DFT results

Zn3CdTe4 (P-43m) by bond-order (force field) → volume 29 Å³ per atom
Au₃CuSn₄ (C2/m, #12) by SevenNet-0 (machine-learned potential) (remark: without LO-TO splitting) → top optical phonon 146 cm⁻¹
Sr₂HfZrO₆ (R3m, #160) by PBE → energy of formation -3.3 eV per atom
Na₂TaNbS₆ (R3, #146) by PBEsol → volume 21 Å³ per atom
In₂AlP₃ (P3̄m1, #164), In_P (q = 0) (next to 6 In), periodic cell with 24 atoms by vdW-DF-cx → density of states within about 0.4 eV of the Fermi level 0.331 states/eV per atom
Ga₂AlAs₃ (112̄0) (P3m1, #156), 6.0 Å thick film by PBEsol → electron affinity 5.0 eV
Sc₄Se₂TeS₃, nanosheet by PBEsol (remark: doubtful) → electron affinity 5.3 eV
Pd₆NiPtGe₄Si₄ (Cm, #8) by PBEsol → density of states within about 0.4 eV of the Fermi level 0.274 states/eV per atom, energy of mixing from Pd3NiGe2Si2 and Pd3PtGe2Si2 in the Pm structure 0.174 meV/atom
rock-salt AgBr (Fm-3m), (001) surface, 11.7 Å film by PBE → mean distance to the nearest neighbour 2.861 Å, distance between the film's outermost nuclei 8.940 Å, shortest distance between two atoms 2.828 Å
Ge2CO2 (I-4m2), sheet, 5 layers by PBE+D2 → ionization potential 7.5 eV
α-MoSi₂ by PBEsol → lattice constant a 3.190 Å, lattice constant c 7.821 Å, density 6.347 g/cm³, mean distance to the nearest neighbour 2.586 Å, shortest distance between two atoms 2.580 Å [experiment: a = 3.2, c = 7.88 Å (tetragonal), density = 6.23 g/cm³ (powder)]
ordered Cd₀.₂Zn₀.₈Te (Cm, #8) by PBE+D3 → calculated band gap 1.1 eV
Ti₂CN (101̄0) (P3̄m1, #164), 7.8 Å thick film by AM05 → calculated band gap 0.0 eV
TiTaNb₂N₄ (P3m1, #156), Bi_Ta, 1 out of 4 by r2SCAN → substitution energy 7.5 eV
Pb₃C₂Ge (112̄0) (P3m1, #156), 3.9 Å thick film by WC → density of states within about 0.2 eV of the Fermi level 0.300 states/eV per atom
Pb2SSe (P4mm) by HSE06@PBE → calculated widest gap near the Fermi level 0.605 eV, calculated gap between filled and empty levels 0.605 eV [experiment: PbS0.5Se0.5 (alloy, Fm-3m): band gap = 0.33 eV (300 K)]
TiMo3N2 (Imm2), (010) surface, 6.3 Å film by PBEsol → surface energy 2.2 J/m²
InGaAlP3 (Cm), (010) surface, 7.9 Å film by HSE06@PBE → calculated smallest direct gap 2.329 eV
ordered W₀.₅Mo₀.₅Si₂ (100) (C2/m, #12), 3.9 Å thick film by PBEsol → mean distance to the nearest neighbour 2.491 Å, distance between the film's outermost nuclei 2.451 Å, shortest distance between two atoms 2.451 Å
orthorhombic NaO₄Cl (001), 10.7 Å thick film by PW91 → ionization potential 7.3 eV
ordered RuP₀.₅Sb₀.₅ (100) (Pmn2₁, #31), 9.4 Å thick film by PBEsol → calculated band gap 0.0 eV
NiCuAl₂ (110) (P4/mmm, #123), 4.1 Å thick film by LDA → surface energy 1.6 J/m²
Al₂CTe (112̄0) (R3m, #160), 3.6 Å thick film by PBEsol → electron affinity 3.6 eV
InAl₂AsSb₂ (010) (Cm, #8), 4.4 Å thick film by r2SCAN → ionization potential 5.4 eV